Computed values

- In5Sb4Bi (I-4m2): PET-OMAD-S (machine-learned potential) atomic volume 35.2 Å³/atom
- As2O2BrI (P4mm): PBE+D3(BJ) atomic volume 18.8 Å³/atom
- cubic perovskite barium zirconium oxide, -1.5% biaxial strain in the (001) plane: rigid-ion Morse (force field) atomic volume 14.4 Å³/atom [observed: unstrained BaZrO3 (Pm-3m): volume = 14.73 Å³/atom (diffraction)]
- rock-salt PbSe (Fm-3m), at 1.5 GPa: DFT (PBE) atomic volume 29.0 Å³/atom [observed: PbSe (Fm-3m) at ambient pressure: volume = 28.71 Å³/atom (diffraction)]
- MoTeO4 (Cmmm): PET-OMat-S (machine-learned potential) atomic volume 13.3 Å³/atom
- HgZnS2 (P6_3mc), +1.6% uniaxial strain along [11-20]: Stillinger-Weber (force field) atomic volume 22.4 Å³/atom
- GeSi2 (Cm), +1% uniaxial strain along [100]: PET-MAD-S 1.6 (machine-learned potential) atomic volume 21.1 Å³/atom
- B2 TaRu: r2SCAN meta-GGA atomic volume 15.8 Å³/atom [observed: volume = 16.19 Å³/atom (diffraction)]
- CoCuAl2 (P4/mmm): MACE-MPA-0 (machine-learned potential) atomic volume 12.3 Å³/atom
- Co2Pd3Ni3Ge8 (Pm): DFT (PBE) atomic volume 14.7 Å³/atom
- KLaSn2O6 (P4/mmm), +1% biaxial strain in the (110) plane: PET-OMat-S (machine-learned potential) atomic volume 14.1 Å³/atom
- copper indium selenide (CuInSe2) (P-4m2), +1% biaxial strain in the (001) plane: DFT (PBEsol) atomic volume 24.3 Å³/atom [observed: unstrained CuInSe2 (I-42d): volume = 24.24 Å³/atom (diffraction)]
- Sb2WO6 (Aea2), +4.5% biaxial strain in the (010) plane: DFT (PBEsol) atomic volume 14.0 Å³/atom [observed: unstrained Sb2WO6 (P-1): volume = 14.04 Å³/atom (295 K, diffraction)]
- ZrV4N5 (I4/mmm): PET-OMat-S (machine-learned potential) atomic volume 9.6 Å³/atom
- NiZnInBi (P3m1), +1% biaxial strain in the (0001) plane: DFT (PBEsol) atomic volume 20.1 Å³/atom
- CdZn3S4 (P-43m): r2SCAN+D3(BJ) atomic volume 20.6 Å³/atom